{"compound": "Ru2CoAl4", "space_group": "No. 166", "system": "under uniaxial strain of +2% in the [11-20] direction", "method": "GGA-PBEsol", "remark": "without LO-TO splitting", "top zone-centre optical mode [1/cm]": 356}
{"compound": "PbHgS2", "space_group": "No. 38", "method": "r2SCAN+rVV10", "remark": "without LO-TO splitting", "top zone-centre optical mode [1/cm]": 253}
{"compound": "ordered Sr0.5Ca0.5Se2", "space_group": "No. 13", "method": "HSE06 hybrid DFT", "remark": "without LO-TO splitting", "top zone-centre optical mode [1/cm]": 259}
{"compound": "w-boron nitride", "system": "+1.5% shear deformation between [11-20] and [1-100]", "method": "r2SCAN meta-GGA", "remark": "without LO-TO splitting", "top zone-centre optical mode [1/cm]": 1146, "expt.": "unstrained BN (hexagonal layered (h-BN), P63/mmc): highest zone-centre phonon = 1365 cm⁻¹ (powder, Raman spectroscopy)"}
{"compound": "TaNi2Al3", "space_group": "P4/mmm", "method": "GAM", "remark": "without LO-TO splitting", "top zone-centre optical mode [1/cm]": 352}
{"compound": "Ta2Nb2AsN3", "space_group": "No. 25", "system": "+1.6% (001) biaxial strain", "method": "GGA-PBEsol", "remark": "without LO-TO splitting", "top zone-centre optical mode [1/cm]": 539}
{"compound": "Na4AgI5", "space_group": "No. 71", "method": "PET-MAD-S 1.6 (machine-learned potential)", "remark": "without LO-TO splitting", "top zone-centre optical mode [1/cm]": 166}
{"compound": "Al2Se3 (dialuminum triselenide)", "space_group": "No. 44", "method": "GGA-PBEsol", "remark": "without LO-TO splitting", "top zone-centre optical mode [1/cm]": 409}
{"compound": "tetragonal yttrium dicarbide", "system": "under uniaxial strain of +1% in the [110] direction", "method": "r2SCAN meta-GGA", "remark": "without LO-TO splitting", "top zone-centre optical mode [1/cm]": 1680}
{"compound": "PdNi3Ge2", "space_group": "No. 99", "method": "GGA-PBEsol", "remark": "without LO-TO splitting", "top zone-centre optical mode [1/cm]": 309}
{"compound": "NaYIn2Br6", "space_group": "No. 146", "method": "SevenNet-0 (machine-learned potential)", "remark": "without LO-TO splitting", "top zone-centre optical mode [1/cm]": 158}
{"compound": "LuZnGa2", "space_group": "No. 123", "method": "SevenNet-0 (machine-learned potential)", "remark": "without LO-TO splitting", "top zone-centre optical mode [1/cm]": 141}
{"compound": "Y3InN", "space_group": "Pm-3m", "system": "+1.5% biaxial strain in the (001) plane", "method": "r2SCAN meta-GGA", "remark": "without LO-TO splitting", "top zone-centre optical mode [1/cm]": 416}
{"compound": "Au2ZnGe", "space_group": "No. 225", "method": "rev-vdW-DF2", "remark": "without LO-TO splitting", "top zone-centre optical mode [1/cm]": 107}
{"compound": "Rb2HfCl2I4", "space_group": "No. 12", "system": "+1% [100] uniaxial strain, lateral dimensions fixed", "method": "r2SCAN meta-GGA", "remark": "without LO-TO splitting", "top zone-centre optical mode [1/cm]": 290}
{"compound": "HfPtPdCu", "space_group": "No. 119", "method": "BEEF-vdW", "remark": "without LO-TO splitting", "top zone-centre optical mode [1/cm]": 175}
{"compound": "TiCuAl2", "space_group": "No. 119", "method": "GGA-PBEsol", "remark": "without LO-TO splitting", "top zone-centre optical mode [1/cm]": 358}
{"compound": "InGaPSb", "space_group": "No. 25", "method": "r2SCAN meta-GGA", "remark": "without LO-TO splitting", "top zone-centre optical mode [1/cm]": 304}
{"compound": "K3Na6As2P", "space_group": "No. 71", "system": "+3% (010) biaxial strain", "method": "r2SCAN meta-GGA", "remark": "without LO-TO splitting", "top zone-centre optical mode [1/cm]": 203}
{"compound": "Al2AsSb", "space_group": "P-4m2", "system": "+2.4% biaxial strain in the (001) plane, other dimensions held", "method": "HSE06 hybrid DFT", "remark": "without LO-TO splitting", "top zone-centre optical mode [1/cm]": 348}
{"compound": "CsRbCaBrI3", "space_group": "Imm2", "method": "HISS", "remark": "without LO-TO splitting", "top zone-centre optical mode [1/cm]": 215}
{"compound": "Au2ZnGeS3Te", "space_group": "Cm", "method": "SevenNet-0 (machine-learned potential)", "remark": "doubtful: it relaxed to a cell whose proportions differ from the given one's by over 8%; without LO-TO splitting", "top zone-centre optical mode [1/cm]": 306}
{"compound": "AuAgIn2O4", "space_group": "P-6m2", "system": "at 4 GPa", "method": "HISS", "remark": "without LO-TO splitting", "top zone-centre optical mode [1/cm]": 723}
{"compound": "In6GaP7", "space_group": "No. 160", "method": "PET-MAD-S 1.6 (machine-learned potential)", "remark": "without LO-TO splitting", "top zone-centre optical mode [1/cm]": 361}